Computed values

| crystal | symmetry | theory | remark | result | experiment |
|---|---|---|---|---|---|
| SrCa$_{2}$Mg$_{6}$N$_{6}$ | P$\bar{3}$m1 | hybrid DFT (HSE06) | - | theoretical min. direct gap 3.08 eV | - |
| K3RbBH4 | P-4m2 | DFT (PBEsol) | - | electrical resistivity at 300 K 21.7 μΩ-cm | - |
| SnSeS | P2$_{1}$/m | DFT (r2SCAN) | - | cell volume per atom 26.3 Å³/atom | - |
| Ba$_{3}$Ge$_{2}$C$_{6}$H$_{3}$ | R3m | DFT (PBEsol) | - | cell volume per atom 15.8 Å³/atom | - |
| CaThV2O8 | I-4m2 | r2SCAN with independent particles and HSE06's gap | - | reciprocal dispersive power 27.2 | - |
| Sr$_{3}$TiNb$_{2}$O$_{10}$ | Cmcm | DFT (PBEsol) | without LO-TO splitting | highest phonon wavenumber at q = 0 (without LO–TO splitting) 833 cm⁻¹ | - |
| BaThO$_{3}$ | P4/mbm | DFT (r2SCAN) | - | cell volume per atom 18.4 Å³/atom | BaThO3 (Pm-3m): volume 17.98 Å³/atom (diffraction) |
| LiYSe$_{2}$ | R3m | hybrid DFT (HSE06) | - | theoretical bandgap energy 1.31 eV | - |
| α-ThSi$_{2}$ | - | anisotropic Eliashberg theory in PBEsol | - | T$_{c}$ (aniso. Eliashberg) 3.1 K | superconducting temperature 3.2 K |
| LiAs3O4Cl2 | Pc | hybrid DFT (HSE06) | - | theoretical min. direct gap 3.79 eV | - |
| PbTaS$_{2}$ | P6$_{3}$/mmc | r2SCAN, for the best-conducting or the mean polarisation | - | lowest plasmon energy (best-conducting or mean polarization) 19.01 eV | - |
| NaSmSe$_{2}$ | R$\bar{3}$m | a fit to the RPA's screening (on r2SCAN's bands) | - | inverse range of the dielectric screening 1.18 Å⁻¹ | - |